{"compound": "rhombohedral ZrIn3Y3Te8", "space_group": "R-3m, #166", "method": "MS2", "remark": "doubtful: it includes the strain energy of another functional's geometry", "formation energy [eV per atom]": -0.97}
{"compound": "pyrochlore bismuth stannate", "system": "-1% uniaxial strain along [110]", "method": "M08-SO", "onset of strong absorption (10 per μm) [eV]": 7.126, "reflectance at 589 nm [%]": 11.31, "refractive index at 589 nm": 2.014, "extinction coefficient at 589 nm": 0.000, "refractive index at 193 nm": 2.507, "extinction coefficient at 193 nm": 0.000}
{"compound": "SrPtCl6", "space_group": "R-3m", "method": "PBEsol+SOC", "calculated smallest direct gap [eV]": 1.401}
{"compound": "rhombohedral magnesium germanium nitride", "space_group": "R-3m, #166", "method": "HSE06", "calculated smallest direct gap [eV]": 4.356, "expt.": "MgGeN2 (Pna21): band gap 4.28 eV (film, optical transmittance)"}
{"compound": "Sr2CoNbO6", "space_group": "Fm-3m", "method": "r²SCAN+SOC", "remark": "doubtful", "hole mass (harmonic mean over directions) [m_e]": 3.167}
{"compound": "tetragonal AgLiB2S4", "space_group": "I-4, #82", "method": "PET-MAD-S 1.6 (machine-learned potential)", "lowest optical phonon at the zone centre (negative if imaginary) [cm⁻¹]": 82.63}
{"compound": "monoclinic Mg6S2Se3Te", "space_group": "Pm, #6", "method": "LDA", "remark": "doubtful: it includes the strain energy of another functional's geometry", "formation energy [eV per atom]": -1.18}
{"compound": "trigonal PtBaTeS6", "space_group": "P312, #149", "method": "PBEsol", "bulk modulus [GPa]": 49}